First-principles data

## CsBa2Ta3O10 (P4/mmm)
r2SCAN meta-GGA results
weighted surface energy of the Wulff shape: 0.52 J/m²
area fraction of the dominant facet family in the Wulff shape: 64 %
degree of flatness of the equilibrium particle shape: 3.46
equilibrium crystal shape (ECS) elongation: 1
Wadell sphericity of the Wulff polyhedron: 0.71
ΔE_f (5 nm particle): -3.085 eV/atom

## CuAl3O6 (Cm)
r2SCAN meta-GGA results
density ρ: 4.15 g/cm³
ΔE vs. competing phases: 71 meV atom⁻¹
cohesive energy of the solid: 5.74 eV/atom

## InRh12Sb10Se13 (P1)
r2SCAN+rVV10 results
enthalpy of formation: -0.61 eV/atom

## Sc3Te4 (Cmmm)
r2SCAN+rVV10 results
density ρ: 5.45 g/cm³
ΔE vs. competing phases: 19 meV atom⁻¹
cohesive energy of the solid: 4.67 eV/atom
D(E_F): 0.34 per eV per atom

## 8H-ZnS (P6_3mc), (11-22) surface
r2SCAN meta-GGA results
surface energy γ: 0.73 J/m²

## scandium titanium nitride Sc2Ti3N6 (C2/m)
r2SCAN meta-GGA results
magnetic moment: 0.00 Bohr magnetons per atom

## Th2Te3Se (P2_1/m)
r2SCAN+rVV10 results
density ρ: 8.62 g/cm³
ΔE vs. competing phases: -1 meV atom⁻¹
cohesive energy of the solid: 5.44 eV/atom

## h-BN-type MgO
HSE06 hybrid DFT results
calculated VBM–CBM gap: 5.04 eV
expt.: MgO (Fm-3m): band gap 7.8 eV (direct)

## Cu2Si7O15 (P2_1)
r2SCAN meta-GGA results
enthalpy of formation: -2.67 eV/atom

## Ta2SiTe4 (P2_1/c)
r2SCAN+rVV10 results
calculated VBM–CBM gap: 0.10 eV

## cesium calcium chloride CsCa2Cl5 (Cmmm), (110) surface
r2SCAN+rVV10 results
surface energy γ: 0.32 J/m²

## Cs3Ta18W12Sn2Sb4 (C2/m)
r2SCAN+rVV10 results
enthalpy of formation: -0.13 eV/atom

## magnesium boride MgB7 (Cmmm)
r2SCAN+rVV10 results
enthalpy of formation: 0.02 eV/atom

## Sm18Si4As17 (R-3m)
r2SCAN meta-GGA results
surface energy γ of the lowest-energy face in its most stable termination: 0.87 J/m²
electron work function for the energetically most favorable surface orientation and termination: 4.90 eV
exposed Si fraction on the most stable surface (top view): 83 %

## K15Ga7Al8O28(NH2)F3 (P1), (001) surface
r2SCAN meta-GGA results
remark: may be polar
surface energy γ: 0.80 J/m²

## K8Sr8PbSn7HCl38F (P1)
r2SCAN meta-GGA results
enthalpy of formation: -2.06 eV/atom

## cadmium vanadium oxide Cd2V2O7 (Fd-3m), (211) surface
r2SCAN+U results
remark: perhaps lowered by a distortion
surface energy γ: 0.68 J/m²

## potassium lead molybdenum sulfide KPb12MoS14 (R-3)
r2SCAN meta-GGA results
density ρ: 6.91 g/cm³
ΔE vs. competing phases: 41 meV atom⁻¹
cohesive energy of the solid: 3.59 eV/atom

## SnNb2O6 (C2/c)
r2SCAN meta-GGA results
atomic volume: 13.0 Å³/atom
expt.: volume 12.87 Å³/atom (diffraction)

## Sr3N2H4 (R-3m)
r2SCAN+rVV10 results
magnetic moment: 0.00 Bohr magnetons per atom

## TlCuZn12S14 (R3), (02-21) surface
r2SCAN meta-GGA results
remark: may be polar
surface energy γ: 0.61 J/m²

## lanthanum bismuth oxide La3BiO6 (Ia-3)
r2SCAN meta-GGA results
enthalpy of formation: -3.06 eV/atom

## cesium magnesium antimonide CsMgSb (P4/nmm)
HSE06 hybrid DFT results
calculated VBM–CBM gap: 1.35 eV

## vanadium fluoride V3F14 (P2_1/c)
HSE06 hybrid DFT results
calculated VBM–CBM gap: 2.77 eV

## Ti-Pd-Au compound TiPd5Au4 (Cmmm)
r2SCAN meta-GGA results
density ρ: 14.26 g/cm³
ΔE vs. competing phases: 13 meV atom⁻¹
cohesive energy of the solid: 4.19 eV/atom
D(E_F): 0.32 per eV per atom

## technetium germanide Tc3Ge (P6_3/mmc), (11-20) surface
r2SCAN meta-GGA results
surface energy γ: 1.80 J/m²

## AgIn2GaTe3Se2 (P1)
r2SCAN+rVV10 results
atomic volume: 30.4 Å³/atom

## Ba3BeO4 (R-3c)
r2SCAN meta-GGA results
density ρ: 5.72 g/cm³
ΔE vs. competing phases: -18 meV atom⁻¹
cohesive energy of the solid: 5.52 eV/atom

## strontium aluminum sulfide Sr2Al2S5 (P4_12_12), (001) surface
r2SCAN meta-GGA results
remark: perhaps lowered by a distortion
surface energy γ: 0.54 J/m²

## yttrium zirconium carbide Y2ZrC2 (P-3m1), (10-14) surface
r2SCAN+rVV10 results
surface energy γ: 1.88 J/m²

## titanium oxide Ti3O5 (C2/m)
HSE06 hybrid DFT results
calculated smallest direct gap: 1.39 eV
density ρ: 4.18 g/cm³
ΔE vs. competing phases: 27 meV atom⁻¹
expt.: band gap 0.3 eV (single crystal, 295 K, onset of optical conductivity from polarized reflectivity), density 4.24 g/cm³ (monoclinic, theoretical density)

## Sm(HSeO3)(SeO3)·2H2O (P2_12_12_1), (001) surface
r2SCAN+rVV10 results
remark: 4f levels left out
IP: 6.44 eV